crystal & space group & functional & result & lab value \\
\hline
BiCu6O8Br & Fm-3m & r2SCAN+U & K$_{0}$ 151 GPa & - \\
Y$_{2}$Ir$_{2}$Ge & C2/c & r2SCAN meta-GGA & K$_{0}$ 126 GPa & - \\
InSiS$_{3}$ & P1 & r2SCAN meta-GGA & shear modulus 14 GPa; Young's modulus 35 GPa & - \\
CdGa4Sb4Se & R3m & r2SCAN+rVV10 & atomic volume 28.4 A^3/atom & - \\
NbCrSi & P-62m & r2SCAN meta-GGA & formation energy per atom -0.46 eV per atom & - \\
Ca$_{2}$(Se$_{2}$O$_{5}$)(SeO$_{3}$) & P-1 & r2SCAN meta-GGA & theoretical density 3.78 g/cm^3; energy above the lowest-energy combination of other phases -9 meV/atom; E$_{coh}$ 4.41 eV per atom & - \\
Ba3Fe2O6 & P21/c & r2SCAN+U & shear modulus 21 GPa; Young's modulus 55 GPa & - \\
CdGaAlSe$_{4}$ & I-4 & HSE06, with r2SCAN's spin-orbit correction & computed absorber band gap in the cell 2.54 eV & - \\
Ta$_{2}$TeSe$_{2}$ & P2$_{1}$/m & r2SCAN meta-GGA & net magnetic moment μ 0.00 μ_B/atom & - \\
chalcopyrite LiGaTe2 & I-42d & r2SCAN meta-GGA & atomic volume 30.1 A^3/atom & - \\
orthorhombic sodium manganese dioxide & - & r2SCAN+U & maximum local magnetic moment 3.31 μ_B; J$_{s}$ 0.00 T; energy advantage of parallel spin alignment over the best alternative arrangement -75 meV per magnetic atom & NaMnO2 (C2/m): ordered moment = 2.92 μB (for Mn, neutron powder diffraction) \\
Cu$_{2}$CoO$_{4}$ & Fd-3m & r2SCAN+U & K$_{0}$ 184 GPa & - \\